Sc2SiBSe [P63/mmc, hexagonal] was studied in r²SCAN, where its formation enthalpy equals -1.15 eV/atom.
Within r²SCAN, intermetallic NaInSn [P63mc, hexagonal] is found to have a formation enthalpy of -0.29 eV/atom.
Within r²SCAN, the silver cadmium tin telluride Ag2CdSnTe4 [I-4, tetragonal] is found to have a formation enthalpy of -0.28 eV/atom.
Ag2BeSiS4 [I-42m] was studied in HSE06, where its formation enthalpy equals -0.60 eV/atom.
the copper magnesium zirconium oxide Cu2MgZrO4 [P2/m, monoclinic] was studied in r²SCAN, where its formation enthalpy equals -2.27 eV/atom.
Within r²SCAN, rock-salt MgSe [Fm-3m] is found to have a formation enthalpy of -1.46 eV/atom. As measured, MgSe (Fm-3m) has a formation enthalpy of -293 kJ/mol (powder, tabulated experimental enthalpy).
the potassium copper sulfide KCuS2 [P4/mbm, tetragonal] was studied in r²SCAN, where its formation enthalpy equals -0.70 eV/atom.
La2Gd2Cu2ZrTiO12 [P21, monoclinic] was studied in r²SCAN+U, where its formation enthalpy equals -3.16 eV/atom.
Within r²SCAN+rVV10, sinoite (disilicon dinitride oxide) is found to have a formation enthalpy of -1.87 eV/atom. In the lab, Si2ON2 (Cmc21) shows a formation enthalpy of -925 kJ/mol (sinoite, 298.15 K).
the niobium indium silicide Nb5In2Si [I4/mcm, tetragonal] was studied in r²SCAN, where its formation enthalpy equals -0.28 eV/atom.
the magnesium mercury sulfide MgHg5S6 [C2, monoclinic] was studied in HSE06, where its formation enthalpy equals -0.44 eV/atom.
Within r²SCAN+rVV10, the iron ruthenium sulfide Fe3RuS8 [R-3, rhombohedral] is found to have a formation enthalpy of -0.59 eV/atom.